hexagonal BN in P-6m2, hexagonal / HSE06 hybrid DFT / calculated lowest direct bandgap 5.56 eV [measured: BN (hexagonal layered, P63/mmc): smallest direct gap = 6.36 eV (film, 300 K, photocurrent excitation spectroscopy)]
monoclinic YIO4 in Pc, monoclinic / HSE06 hybrid DFT / calculated lowest direct bandgap 3.90 eV / crystal density 5.84 g/cc
trigonal Rb7Au3W2O8 in P-3m1, trigonal / HSE06 hybrid DFT / calculated lowest direct bandgap 2.75 eV
TmPtOS2Cl in P-3m1 / HSE06 hybrid DFT (remark: 4f levels left out) / calculated lowest direct bandgap 1.82 eV
trigonal Cs2SnF6 in P-3m1, trigonal / HSE06 hybrid DFT / calculated lowest direct bandgap 8.05 eV
trigonal MgSn2F6 in P3m1, trigonal / HSE06 hybrid DFT / calculated lowest direct bandgap 5.35 eV / calculated band gap with SOC 5.08 eV
tetragonal CdAu2O4 in I4_1/a, tetragonal / HSE06 hybrid DFT / calculated lowest direct bandgap 2.97 eV
Li2SiCl6 in Fm-3m / r2SCAN meta-GGA / calculated lowest direct bandgap 3.27 eV
rhombohedral Mg3TeO6 in R-3, rhombohedral / HSE06 hybrid DFT / calculated lowest direct bandgap 5.45 eV / calculated band gap with SOC 5.23 eV / crystal density 4.48 g/cc / decomposition energy (negative if stable) -54 meV/atom [measured: density = 4.45 g/cm³ (single crystal, X-ray density, X-ray diffraction)]
monoclinic ZrSeS2 in Pm, monoclinic / HSE06 hybrid DFT / calculated lowest direct bandgap 1.53 eV
monoclinic LiAl(CN2)2 in C2/m, monoclinic / HSE06 hybrid DFT / calculated lowest direct bandgap 4.95 eV
tetragonal Ra2SnO4 in I4/mmm, tetragonal / HSE06 hybrid DFT / calculated lowest direct bandgap 4.23 eV / calculated band gap with SOC 3.79 eV
rhombohedral KAgCl2 in R-3m, rhombohedral / r2SCAN meta-GGA / calculated lowest direct bandgap 3.23 eV
triclinic SrGa2SiS6 in P1, triclinic / HSE06 hybrid DFT / calculated lowest direct bandgap 3.94 eV
triclinic SrGeO3 in P-1, triclinic / HSE06 hybrid DFT / calculated lowest direct bandgap 5.51 eV [measured: SrGeO3 (cubic perovskite, Pm-3m): smallest direct gap = 3.5 eV]
PoBr2 in P21/c / HSE06 hybrid DFT / calculated lowest direct bandgap 1.40 eV
trigonal KOCN in P-3m1, trigonal / HSE06 hybrid DFT / calculated lowest direct bandgap 5.69 eV
monoclinic LaP3O9 in C2/m, monoclinic / HSE06 hybrid DFT / calculated lowest direct bandgap 7.50 eV
rhombohedral TlCN in R3m, rhombohedral / HSE06 hybrid DFT / calculated lowest direct bandgap 5.04 eV
trigonal YTiTaO6 in P312, trigonal / r2SCAN meta-GGA / calculated lowest direct bandgap 3.89 eV
LiGaGe2N4 in I-4 / HSE06 hybrid DFT / calculated lowest direct bandgap 3.85 eV
monoclinic ZrSe2S in P2_1/m, monoclinic / HSE06+D3 / calculated lowest direct bandgap 1.21 eV / crystal density 5.46 g/cc / decomposition energy (negative if stable) -22 meV/atom
Hg6(PF6)Te4F3 in P1 / HSE06 hybrid DFT / calculated lowest direct bandgap 3.41 eV
orthorhombic Mg2TaN3 in Immm, orthorhombic / HSE06 hybrid DFT / calculated lowest direct bandgap 1.89 eV
rhombohedral PbGa2Sb2O7 in R32, rhombohedral / HSE06 hybrid DFT / calculated lowest direct bandgap 4.44 eV / calculated band gap with SOC 3.59 eV
orthorhombic LiSiON in Pca2_1, orthorhombic / HSE06 hybrid DFT / calculated lowest direct bandgap 7.21 eV
rhombohedral LuOCl in R-3m, rhombohedral / HSE06 hybrid DFT / calculated lowest direct bandgap 6.37 eV
thortveitite-type Mg2As2O7 / r2SCAN meta-GGA / calculated lowest direct bandgap 4.31 eV
BiCr3Se6 in C2/m / HSE06 hybrid DFT / calculated lowest direct bandgap 0.84 eV
Ba2OI2 in Ibam / HSE06 hybrid DFT / calculated lowest direct bandgap 4.36 eV
Ba2CaSb2 in P-3m1 / HSE06 hybrid DFT / calculated lowest direct bandgap 1.00 eV
orthorhombic Cd3ZnTe4 in Pmn2_1, orthorhombic / HSE06 hybrid DFT / calculated lowest direct bandgap 1.74 eV